Benchmark for PbBi6O4(PO4)4 (P-1)

Volume. Calculations give 13.82 Å³/atom with DFT-r2SCAN, 13.52 Å³/atom with r2SCAN+rVV10 and 14 Å³/atom with DFT-HSE06. Measurements give 13.91 Å³/atom (293 K, diffraction) and 13.73 Å³/atom (diffraction).